simple cubic Sn by PBE+D3(BJ) => volume 29.0 Å^3/atom [lab value: Sn (I41/amd): volume = 27.05 Å³/atom (diffraction)]